Within rev-vdW-DF2, triclinic Br6 Pd1 S2 (#2) is found to have a ΔHf of -0.38 eV atom⁻¹. Within HSE03, monoclinic Ag1 Au1 Pd8 (#10) (in the Cu8AgAu lattice) is found to have a computed energy gap of 0.00 eV. Rh3CoCu6Al2 (Cm) was studied in DFT (r2SCAN), where its cell volume per atom equals 12.5 Å³ per atom. cubic Fe1 Ir3 (#221) was studied in DFT (PBEsol), where its cell volume per atom equals 13.4 Å³ per atom. Within HSE06+D3, orthorhombic C2H6Cl5SeTa (#36) (-2% (001) biaxial strain) is found to have a longest Cl–neighbour distance in the first coordination sphere of 2.332 Å. rhombohedral Cl6 Li1 Na1 Sn2 (#146) was studied in DFT (LDA), where its computed lowest direct band-gap energy E_dir equals 3.177 eV. Within MACE-MPA-0 (machine-learned potential), ScAl4N5 (Immm) (-3.6% biaxial strain in the (001) plane, other dimensions held) is found to have an E_strain of 44.72 meV atom⁻¹ and a ⟨σ∥⟩ (tension positive) of -23.85 GPa. Within WC, orthorhombic Ag2 Hg1 S4 Si1 (#31) is found to have a direction-averaged hole mass mh (harmonic mean) of 0.818 m_e. Within DFT (r2SCAN), tetragonal Cd1 Pb3 S2 Se1 Te1 (#107) is found to have a ΔHf of -0.58 eV atom⁻¹. Within mBEEF, TiNi4Al5 (P4/mmm) is found to have an electronic density of states near the Fermi level (within about 0.2 eV) of 0.464 states/eV per atom. Within r2SCAN+rVV10, HgSnS (Cmcm) (at 0.5 GPa) is found to have an electronic density of states near the Fermi level (within about 0.2 eV) of 0.081 states/eV per atom. Within r2SCAN+rVV10, La (I4/mmm) is found to have a cell volume per atom of 36.3 Å³ per atom. In experiments on La (Fm-3m), the volume is 37.13 Å³/atom (diffraction).